ZnNb$_{3}$C (Cmcm); r²SCAN; average imaginary part of the interband relative permittivity (800–2500 nm): 32
Ga$_{4}$Ag$_{2}$YCa (Amm2); r²SCAN; formation enthalpy: -0.47 eV atom⁻¹
Bi3AsTe3 (P21/m); HSE; computed bandgap energy: 0.38 eV
B2 MgLi; r²SCAN; formation enthalpy: -0.05 eV atom⁻¹
AgSbSe2 (Cm); r2SCAN+rVV10; EFG V$_{zz}$ (Ag): 1.18 ×10²¹ V/m²; asymmetry parameter of the electric field gradient at Ag: 0.27; EFG V$_{zz}$ (Sb): -16.2 ×10²¹ V/m²; asymmetry parameter of the electric field gradient at Sb: 0.06; Sb quadrupolar coupling constant C$_{Q}$ (absolute value): 212 MHz; highest-frequency Sb NQR line: 63.6 MHz
Ni$_{8}$ZrMg$_{3}$ (R3m); r²SCAN; N_4d(E$_{F}$) of Zr in states/(eV·Zr atom): 0.38; N_3d(E$_{F}$) of Ni in states/(eV·Ni atom): 0.86
Al$_{2}$Zn$_{4}$Sr$_{3}$ (C2/m); r²SCAN; reflectance at 450 nm: 55 %; reflectance at 550 nm: 64 %; reflectance at 633 nm: 65 %; reflectance at 650 nm: 65 %
Pd$_{3}$Sc$_{4}$ (R$\bar{3}$m); r²SCAN; spectral width of the indefinite-permittivity range: 0.00 eV; average imaginary part of the interband relative permittivity (800–2500 nm): 38
AlNi$_{7}$Ca$_{2}$P$_{3}$ (I$\bar{4}$m2); r²SCAN; imaginary part of the dielectric constant due to interband transitions at 0.5 eV: 35; imaginary part of the dielectric constant due to interband transitions at 0.75 eV: 41; imaginary part of the dielectric constant due to interband transitions at 1 eV: 42; imaginary part of the dielectric constant due to interband transitions at 1.25 eV: 24; imaginary part of the dielectric constant due to interband transitions at 1.5 eV: 20; imaginary part of the dielectric constant due to interband transitions at 2 eV: 15
Pd$_{3}$YLa (Cmcm); r²SCAN; unscreened Drude plasma energy: 3.15 eV; minimum unscreened plasma energy over polarizations: 2.55 eV; energy of the lowest plasmon mode: 10.25 eV; fraction of incident sunlight absorbed by an opaque specimen: 47 %; daylight transmission at 10 nm thickness: 27 %; spectral width of the indefinite-permittivity range: 0.00 eV
HgC12N6H8Br2 (P-1); r2SCAN+rVV10; atomic volume: 12.2 A^3/atom [observed: volume 12.92 Å³/atom (298 K, diffraction)]
Fe$_{3}$Ta$_{5}$ (P6$_{3}$/mcm); r²SCAN; worst-axis ρ$_{0λ}$: 23.5 ×10⁻¹⁶ Ω m²; transport spin polarisation: 16 %